DFT results

Ge (germanium) by PBE → average volume per atom 23.9 Å³ per atom [lab value: volume = 22.64 Å³/atom (298 K, diffraction)]
RuCo3Si8 (R-3m) by r²SCAN → average volume per atom 13.1 Å³ per atom
SnC (P63mc), -1.5% uniaxial strain along [1-100] by PET-OMat-S (machine-learned potential) → average volume per atom 16.2 Å³ per atom
Sn2Pb3SeTe4 (Cm) by PET-MAD-S 1.6 (machine-learned potential) → average volume per atom 33.3 Å³ per atom